crystal, symmetry, case, theory, remark, result, measured
Ti4Co7Ni, P2/m, at 20 GPa, CHGNet 0.3.0 (machine-learned potential), without LO-TO splitting, top optical phonon 431 cm⁻¹, -
L12 TaCo3, -, -, mBEEF, -, volume 11.4 Å³ per atom, volume = 12.36 Å³/atom (diffraction)